DFT results

When Li2VTaO6 (R3) is calculated with LDA, the energy of formation is -2.91 eV per atom.
When SrY2CoO5 (#71) is calculated with PBEsol, the volume is 12.8 Å³ per atom.
We ran RPBE on Mn2SSe (#21) and found that its net moment is 0.00 μB per atom.
We ran MS2 on AuAg (P-6m2) (remark: doubtful) and found that its density of states within about 0.2 eV of the Fermi level is 0.296 states/eV per atom and its energy relative to the CuPt type structure is 12.96 meV/atom.
When CuCNTe (#160) is calculated with MACE-MPA-0 (machine-learned potential), the energy of formation is 0.24 eV per atom.
We ran rev-vdW-DF2 on CrTaS4 (#187) (at 0.5 GPa) and found that its volume is 17.5 Å³ per atom.
We ran MACE-MPA-0 (machine-learned potential) on VNb2TaO8 (#10) (+2% uniaxial strain along [100], other dimensions held) and found that its energy relative to the unstrained cell is 2.945 meV/atom and its uniaxial stress, positive in tension is 3.827 GPa.
When lead zirconate titanate 50/50 (Pb2ZrTiO6) (#123) is calculated with PBE+U (remark: doubtful), the mean electron mass is 0.84 electron masses.
We ran rev-vdW-DF2 on Na4Br3Cl (#221) (at 1 GPa) and found that its hole mass (harmonic mean over directions) is 0.986 m_e.
When wurtzite AlN (P63mc) (+1% uniaxial strain along [0001]) is calculated with PBE+D2, the hole mass (harmonic mean over directions) is 0.746 m_e, the energy relative to the unstrained cell is 1.122 meV/atom and the uniaxial stress, positive in tension is 3.502 GPa.
When Sr3ZrSn2O9 (#65) (+2% biaxial strain in the (010) plane, other dimensions held) is calculated with PBEsol, the mean distance to the nearest neighbour is 2.217 Å, the shortest distance from Sr to its first shell of neighbours is 2.797 Å and the longest distance from Sr to its first shell of neighbours is 2.969 Å.
When W2MoGeSi5 (#107) is calculated with rSCAN, the computed band gap is 0.00 eV.
When manganese(II) selenide (MnSe) (#26) (-3% uniaxial strain along [100], other dimensions held) is calculated with LDA, the net moment is 0.00 μB per atom.
Measurements on AlGaO3 (alloy, R-3c) find a band gap of 6.45 eV (film, XPS energy-loss onset). When AlGaO3 (#161) (+2.4% biaxial strain in the (0001) plane) is calculated with PBE0, the computed smallest direct gap is 6.286 eV.
When TlRbH2 (#123) (on the lattice of CsRbH2) is calculated with r2SCAN, the elastic constant C11 is 31.60 GPa, the elastic constant C12 is -4.65 GPa, the elastic constant C13 is -6.16 GPa, the elastic constant C33 is 37.95 GPa and the elastic constant C44 is -18.18 GPa.
We ran PBE+D3(BJ) on Bi2Sb2Se3Te3 (R3m) (-3% biaxial strain in the (0001) plane, other dimensions held) and found that its mean distance to the nearest neighbour is 2.944 Å, its shortest distance from Sb to its first shell of neighbours is 2.942 Å and its longest distance from Sb to its first shell of neighbours is 2.969 Å.
When Janus SnSSe (#156) is calculated with PBE+D3(BJ) (remark: doubtful), the static permittivity is 18.3.
We ran PET-OMat-S (machine-learned potential) on AlCoPtNi (#47) and found that its volume is 12.6 Å³ per atom.
When Na2H4NiSe2O10 (P-1) is calculated with PBE, the volume is 11.2 Å³ per atom.
We ran SevenNet-0 (machine-learned potential) on ScInO3 (#167) and found that its volume is 12.8 Å³ per atom.
We ran r2SCAN on Ba3InFeO6 (R-3c) and found that its net moment is 0.00 μB per atom.
When Na5LiS6 (#38) is calculated with PBEsol (remark: without LO-TO splitting), the top optical phonon is 475 cm⁻¹.
In experiments on Sn3N4 (Fd-3m), the band gap is 1.6 eV (powder, soft X-ray absorption and emission spectroscopy). When beta-tin(IV) nitride is calculated with PBE, the computed band gap is 0.15 eV.
When AlBN2 (#160) is calculated with PBEsol, the lattice constant a is 2.847 Å, the lattice constant c is 14.01 Å, the density is 3.333 g/cm³ and the mean distance to the nearest neighbour is 1.642 Å.